Computed values

| compound | symmetry | case | expt. | method | remark | result |
|---|---|---|---|---|---|---|
| WMoAl10 | P312 | - | - | PET-OMAD-S (machine-learned potential) | - | wavenumber of the lowest-lying optical phonon at the Brillouin zone centre (negative if imaginary) 126.3 1/cm |
| monoclinic ordered Mg0.5Zn0.5O | No. 6 | -0.5% isotropic strain within the (001) plane | - | rigid-ion Morse (force field) | - | energy difference ΔE with respect to the unstrained lattice 0.553 meV atom⁻¹; average in-plane stress (tensile positive) -1.906 GPa |
| WZ gallium arsenide | - | - | - | GGA-PBEsol | - | wavenumber of the lowest-lying optical phonon at the Brillouin zone centre (negative if imaginary) 55.91 1/cm |
| monoclinic ordered Ba0.25Sr0.75SiN2 | No. 8 | +1.5% isotropic strain within the (001) plane | - | revPBE+D3(BJ) | - | reciprocal of the direction-averaged inverse hole effective mass 0.839 m₀ |
| trigonal Re7Mo3 | No. 156 | at p = 7.5 GPa | - | GGA-PBEsol | - | density of states within about 0.2 eV of the Fermi energy 0.967 states/eV per atom |
| stannous chloride (SnCl2) | - | sheet | - | GGA-PBE | - | ionization energy 6.76 eV |
| rhombohedral GeSiCSn | No. 160 | - | - | rev-vdW-DF2 | - | mean atomic volume 18.4 Å3/atom |
| PtNi3Si4 | Pm | - | - | MS2 | doubtful: it includes the strain energy of another functional's geometry | formation energy per atom -0.40 eV atom⁻¹ |
| trigonal SnCd3S2Se2 | No. 156 | - | - | GGA-PBE | - | crystal density 4.766 g/cm^3; average nearest-neighbour interatomic distance 2.640 Å; cell parameter a 4.272 Å; unit-cell parameter c 14.95 Å; average distance from the Sn site to its 4 nearest neighbors 2.930 Å |
| monoclinic ordered Mg0.25Zn0.75Se | No. 8 | - | - | GGA-PBE | - | K0 53 GPa |
| orthorhombic strontium stannate | No. 62 | - | band gap 3.9 eV (powder, 295 K, UV-Vis-NIR reflectance) | PBE0@PBE | - | computed energy gap 3.75 eV |
| monoclinic ordered Pb3Cd0.5Zn0.5Se4 | No. 10 | -3% isotropic strain within the (001) plane | - | GGA-PBE | - | cell parameter a 7.116 Å; lattice parameter b 4.219 Å; unit-cell parameter c 14.58 Å; crystal density 7.900 g/cm^3; average nearest-neighbour interatomic distance 2.893 Å; minimum first-shell distance around Zn 2.578 Å |